Computed values

compound, symmetry, case, theory, remark, result, expt.
BiSb, -, "(11-20) film, t ≈ 9 Å, outermost Sb atoms replaced with As", GGA-PBE, -, mean NN distance 2.839 Å; thickness between the outermost atoms 6.498 Å; distance from a substituent to the closest unsubstituted atom of the slab 2.743 Å, -
Ta2AgCu3, P3m1, "neutral Ag-on-Ta antisite (next to 6 Cu and 6 Ta), 24-atom cell", GGA-PBEsol, -, average DOS within approximately ±0.4 eV of the Fermi level 0.554 states/eV per atom, -
GeBi2Te4, R3m, "sheet, number of layers: 1", GGA-PBE, doubtful, conduction band minimum below the vacuum level 4.2 eV, -
epsilon-Cu3Sn, Pmmn, "(100) surface, 8.5 Å film", GGA-PBEsol, -, γ_surf 1.1 J/m2, -
2H-SiC, -, "neutral Si-on-C antisite (SiC), -0.75% biaxial (0001) strain, 36-atom supercell, C-rich conditions", GGA-PBE, doubtful: it includes the strain energy of another functional's geometry, formation enthalpy 5.4 eV, -
WS2, -, sheet, HSE, -, conduction band minimum below the vacuum level 3.6 eV, -
AlN, -, sheet, HSE, -, calculated Eg 4.0 eV, -
NbSSe, P63mc, "sheet, 4 layers", PBE+D3(BJ), doubtful, vacuum work function 5.6 eV, -
SiS2, P42/nmc, "sheet, 3 ML", r2SCAN+D3(BJ), -, electron band mass 0.27 m_e, -
ordered NiSe0.5S0.5, P-6m2, "(11-20) surface, t_film = 5.4 Å", GGA-PBE, -, mean NN distance 2.286 Å; z_max − z_min of the slab's atomic positions 3.720 Å; shortest interatomic distance 2.250 Å, -
Ge5SiN8, I-4, -, DFT-LDA, -, VRH shear modulus G 111.0 GPa; Hill Young's modulus EH 284.5 GPa; C11 296.6 GPa; C12 175.1 GPa, -
ordered In0.5Ga0.5As, R3m, "(11-20) surface, t_film = 10.6 Å", GGA-PBE, -, ionisation energy 4.9 eV, -
CsMn2P2, I4/mmm, "(101) surface, t_film = 3.6 Å", GGA-PBEsol, doubtful, average DOS within approximately ±0.2 eV of the Fermi level 0.389 states/eV per atom; DOS spin polarization near EF -48.40 %, -
ordered Sn0.5Ge0.5Se2, C2/m, "sheet, 2 ML", PBE+D3(BJ), -, cleavage energy 0.4 J/m2, -
VTaC2, P4/mmm, "neutral vacant C site (Va_{C}) (next to 4 Ta and 2 V), supercell of 32 atoms", GGA-PBE, -, average DOS within approximately ±0.4 eV of the Fermi level 0.557 states/eV per atom, -
AgAl4, P-6m2, "Si substituting for Al (site 3 of 5), 1 in 32", GGA-PBEsol, -, average DOS within approximately ±0.4 eV of the Fermi level 0.377 states/eV per atom, -
Ti4W2NbMoSi8, Amm2, -, r²SCAN, -, mean interatomic distance between niobium and its 12 nearest neighbouring atoms 2.795 Å, -
Ti2Cu12AlNi, Fmm2, -, SCAN, doubtful: it includes the strain energy of another functional's geometry, E_form -0.1 eV atom⁻¹, -
ordered SnS1.5Se0.5, Cm, "sheet, number of layers: 1", PBE+D3(BJ), doubtful, ionisation energy 6.4 eV, -
AgP2BiSe6, R-3, "sheet, 4 ML", PBE+D3(BJ), -, calculated Eg 1.3 eV, "bulk AgP2BiSe6 (R-3): band gap = 1.4 eV (powder, 295 K, diffuse reflectance)"
B2NP, P3m1, "(11-20) surface, t_film = 4.3 Å", revPBE, doubtful: it includes the strain energy of another functional's geometry, γ_surf 0.4 J/m2, -
CaMgC4, Cm, "(010) surface, t_film = 3.7 Å", GGA-PBE, -, ionisation energy 6.7 eV, -
ScIn2AlO6, R3, "neutral vacant In site (VIn) (site 2 of 2), supercell of 40 atoms", GGA-PBEsol, -, net spin magnetisation per cell 2.999 μB; maximum site-projected spin moment 0.360 μB, -
L11 NiCu, -, "(10-10) surface, t_film = 5.0 Å", GGA-PBEsol, -, mean NN distance 2.404 Å; z_max − z_min of the slab's atomic positions 4.200 Å; shortest interatomic distance 2.351 Å, -
ordered WS1.75Se0.25, Cm, "Cl replacing S (ClS) (site 4 of 7), substituted fraction x = 1/14", GFN1-xTB (tight binding), -, calculated maximum gap around the Fermi energy 0.399 eV; calculated HOMO-LUMO energy gap ΔEHL 0.000 eV, -
CoNiAl2, P21, "(001) surface, t_film = 18.3 Å", r²SCAN, -, mean NN distance 2.369 Å; z_max − z_min of the slab's atomic positions 17.45 Å; shortest interatomic distance 2.326 Å, -
CuAu-ordered Ga0.5Al0.5As, -, -, r²SCAN, -, VRH shear modulus G 46.12 GPa; Hill Young's modulus EH 114.6 GPa; Poisson's ratio (Hill) 0.242; longitudinal sound velocity vl (polycrystalline) 5.500 km s⁻¹; transverse acoustic velocity vT in polycrystalline form 3.208 km s⁻¹; Debye temperature ΘD from the average sound velocity 373.4 K, -
ordered Rb0.4K0.6Cl, C2/m, "(010) surface, t_film = 5.3 Å", GGA-PBEsol, -, mean NN distance 3.155 Å; z_max − z_min of the slab's atomic positions 2.900 Å; shortest interatomic distance 3.121 Å, -
Hf2ZrS6, C2/m, -, PBE+D3(BJ), -, calculated Eg 0.8 eV, -
monoclinic InGaO3, C2/m, -, GGA-PBE, doubtful, reciprocal of the direction-averaged inverse hole effective mass 0.567 m_e, -
CrB, -, "(001) film, t ≈ 7 Å, outermost Cr atoms replaced with W", GGA-PBE, doubtful, vacuum work function 4.3 eV, -
Sr2Hf2Pb2Bi, Cc, -, MS2, -, average DOS within approximately ±0.4 eV of the Fermi level 0.722 states/eV per atom, -